Calculated properties

According to N12, YZr3C2S2 (space group P3m1) (remark: doubtful: it includes the strain energy of another functional's geometry) has a heat of formation of -1.28 eV/atom. According to HSE06, Al incorporated on the Zn sublattice (Al(Zn)) in lanthanum zinc platinum oxide La2ZnPtO6 (space group C2/m) (1 in 4) (remark: doubtful: it includes the strain energy of another functional's geometry) has an energy of substitution of -2.49 eV. According to r2SCAN, neutral Ti on the Zn site (Ti(Zn)) in titanium zinc arsenide Ti6ZnAs2 (space group P31m) (54-atom cell, from the pure elements) has a formation energy of 1.22 eV. According to PBEsol, Fr2WOCl5 (space group I4mm) (remark: without LO-TO splitting) has a highest optical phonon frequency at Γ of 949 cm^-1. According to vdW-DF-cx, the (010) facet of calcium iridium boride CaIr2B2 (space group Fddd) (9.2 Å film) has a theoretical band gap of 0.00 eV. According to r2SCAN, Nb incorporated on the Ta sublattice (Nb(Ta)) in Ta-Mn-Rh compound TaMnRh6 (space group P4/mmm) (1 in 4) has a mean density of states in a window of roughly ±0.4 eV centred on EF of 0.887 states/eV per atom, a spin polarization near EF of 13.80 %, a total spin magnetic moment of the cell of 14.86 μ_B and a largest atomic spin magnetic moment of 3.946 μ_B. At the WC level, Zr incorporated on the Y sublattice (Zr(Y)) in yttrium gold oxide YAuO (space group P4/nmm) (1 in 8) (remark: doubtful: it includes the strain energy of another functional's geometry) shows an energy of substitution of 0.58 eV. At the r2SCAN level, the (110) facet of Co-Pt-Al compound Co2PtAl3 (space group P4/mmm) (7.9 Å film) shows a magnetic moment of 0.26 Bohr magnetons per atom. At the PBEsol level, the lanthanum gold aluminum germanide La2Au3Al4Ge (space group C222) shows a mean density of states in a window of roughly ±0.4 eV centred on EF of 0.408 states/eV per atom. At the r2SCAN level, hexagonal close-packed Ba (0001) (14.2 Å film) shows an average nearest-neighbor distance of 4.472 Å, a film thickness measured between the outermost atomic centers of 10.99 Å and a minimum nearest-neighbour distance of 4.472 Å. According to PBEsol, the (110) facet of tantalum molybdenum carbide Ta3Mo3C4 (space group P4mm) (4.4 Å film) has a mean density of states in a window of roughly ±0.2 eV centred on EF of 0.384 states/eV per atom. At the HSE06 level, Ca4La3YIr4Zn4 (space group C2) shows a heat of formation of -0.50 eV/atom. At the PBEsol level, a neutral vacant Sc site (Va(Sc)) (11-fold site) in scandium tin antimonide Sc5Sn2Sb (space group I4/mcm) (32-atom cell) (remark: doubtful: the average over energy may be far from the value at the Fermi level itself, and can even change the other way) shows a mean density of states in a window of roughly ±0.4 eV centred on EF of 1.103 states/eV per atom. At the r2SCAN level, BaGeOsO6 (11-20) (space group P312) (5.2 Å film) shows a theoretical direct gap Eg,dir of 2.072 eV. According to r2SCAN+rVV10, the (10-11) surface of Sr6Pt2Au (space group P-31m) (9.5 Å film) has a mean density of states in a window of roughly ±0.2 eV centred on EF of 0.542 states/eV per atom. At the LDA level, Bi incorporated on the Te sublattice (Bi(Te)) (site 1 of 2) in Be4SeTe3 (space group P-4m2) (1 in 24) (remark: doubtful: it includes the strain energy of another functional's geometry) shows an energy of substitution of 2.35 eV. According to GAM, Nb incorporated on the Cd sublattice (Nb(Cd)) in wurtzite CdSe (space group P63mc) (25% Nb) (remark: doubtful: the moment doesn't fit the electron count, so bands are partly filled on this k-mesh) has a theoretical maximum gap around the Fermi energy of 0.305 eV and a theoretical E_gap (HOMO-LUMO) of 0.000 eV. Measurements on undoped CdSe (P63mc) find a band gap of 1.7 eV (300 K). According to HSE06, the molybdenum tungsten nickel silicide MoWNi4Si6 (space group Pm) has a theoretical band gap of 0.00 eV. At the r2SCAN level, the erbium nickel carbide ErNiC2 (space group Amm2) shows a mean atomic volume of 11.8 Å³/atom. At the TPSS level, BaLaSi2 (space group Cmcm) shows a mean density of states in a window of roughly ±0.4 eV centred on EF of 0.671 states/eV per atom. At the optB88-vdW level, W2Mo4C5Si (space group P3m1) (remark: doubtful: it includes the strain energy of another functional's geometry) shows a heat of formation of -0.14 eV/atom. At the HSE06 level, a neutral vacant O site (Va(O)) in sodium thallium niobium oxide Na2TlNbO4 (space group I-42m) (32-atom cell) shows a theoretical E_gap (HOMO-LUMO) of 2.163 eV. At the r2SCAN level, luberoite (Pt5Se4) shows a heat of formation of -0.37 eV/atom. In experiments on Pt5Se4 (P21/c), the formation enthalpy is -0.2795 eV/atom (monoclinic, 298 K). At the HISS level, HfNb2CN2 (100) (space group I4mm) (9.4 Å film) shows a mean density of states in a window of roughly ±0.2 eV centred on EF of 0.228 states/eV per atom. At the PBEsol level, monoclinic ZrO2 shows a theoretical band gap of 3.57 eV. Experimentally, it has a band gap of 5.5 eV. According to r2SCAN, the (110) surface of AgAsO3 (space group C2/m) (16.3 Å film) has a theoretical direct gap Eg,dir of 0.985 eV. According to SCAN+rVV10, the (100) facet of Ag-Cu-Zn compound AgCuZn2 (space group I-4m2) (7.4 Å film) has a theoretical band gap of 0.00 eV. According to r2SCAN, a neutral vacant B site (Va(B)) in Sc3BC3 (space group P4/mmm) (28-atom cell) has a mean density of states in a window of roughly ±0.4 eV centred on EF of 0.301 states/eV per atom. At the PBEsol level, a neutral vacant O site (Va(O)) (site 1 of 10) in tantalum niobium vanadium oxide TaNbV2O10 (space group P1) (28-atom cell) (remark: doubtful: it relaxed to a cell whose proportions differ from the given one's by over 8%) shows a total spin magnetic moment of the cell of 2 μ_B and a largest atomic spin magnetic moment of 0.700 μ_B. At the PBEsol level, Nb incorporated on the Ta sublattice (Nb(Ta)) in Ta-W-Mo compound TaW6Mo (space group P4/mmm) (1 in 4) shows an energy of substitution of 0.11 eV. According to PET-OMAD-S (machine-learned potential), Mg substituting for Pt in Pt (space group Fm-3m) (1 in 27) has an energy of substitution of -2.49 eV. According to r2SCAN, the titanium tantalum germanide TiTaGe (space group I4/mmm) has a mean density of states in a window of roughly ±0.4 eV centred on EF of 0.570 states/eV per atom.